{"compound": "zinc-blende SZn", "system": "+1% (111) biaxial strain", "method": "LDA", "volume [Å³/atom]": 18.8, "experimental value": "unstrained SZn (F-43m): volume = 19.09 Å³/atom (diffraction)"}